DFT results

## Sc2O3 (space group P63/mmc), on the lattice of In2O3
PBEsol results
remark: without LO-TO splitting
highest Γ-point phonon frequency: 578 cm⁻¹
experiment: unstrained Sc2O3 (Ia-3): highest zone-centre phonon = 669 cm⁻¹ (powder, Raman)

## GaS4ScSr (space group No. 125), fixed SrGaAlS4 cell
r2SCAN results
remark: without LO-TO splitting
highest Γ-point phonon frequency: 435 cm⁻¹